NaLiTiF6 (P312) by PBEsol (remark: doubtful: two programs disagree under PBEsol) -> directionally averaged hole effective mass (harmonic mean) 2.491 m_e
WCu$_2$In (P4/mmm, no. 123), at the lattice parameters of WIr$_2$In by r2SCAN -> in-plane ρ$_0$ × λ (⊥ c) 12.82 10⁻¹⁶ Ω m², ρλ figure of merit for c-axis transport 12.82 10⁻¹⁶ Ω m²
Ga$_4$Bi$_3$Sb (P$\bar{4}$3m, no. 215) by HSE06 -> atomic volume 31.2 Å³ per atom
Ti$_3$Pt$_2$Si (P4/mmm, no. 123) by LDA -> electronic DOS in a window of about ±0.2 eV centered on the Fermi energy 0.870 states/eV per atom
VTa$_3$CN$_3$ (P3m1, no. 156) by SevenNet-l3i5 (machine-learned potential) -> B$_0$ 327 GPa
InAlB2P4 (Pmm2), at 5 GPa by r2SCANh -> calculated band gap 0.98 eV
Sr$_2$Mg$_3$O$_5$ (Immm, no. 71) by PBEsol -> lowest optical phonon frequency at Γ (imaginary shown as negative) -102.5 cm^-1
VPt (Pm-3m) by OFR2 -> atomic volume 14.8 Å³ per atom [experiment: VPt (P4/mmm): volume 14.08 Å³/atom (diffraction)]
chalcopyrite ZnSnAs2 (I-42d) by PBE0 -> calculated band gap 1.24 eV [experiment: band gap 0.73 eV (chalcopyrite, at Γ)]
BeCd$_4$Te$_5$ (I$\bar{4}$, no. 82) by mBEEF -> atomic volume 32.3 Å³ per atom
CaPdAg$_4$ (F$\bar{4}$3m, no. 216), under biaxial strain of -1% in the (111) plane by SevenNet-l3i5 (machine-learned potential) (remark: without LO-TO splitting) -> highest optical phonon frequency at Γ 242 cm^-1
ordered Sn$_{0.375}$Ge$_{0.625}$ (I$\bar{4}$2m, no. 121) by PBEsol -> ΔH$_f$ 0.13 eV per atom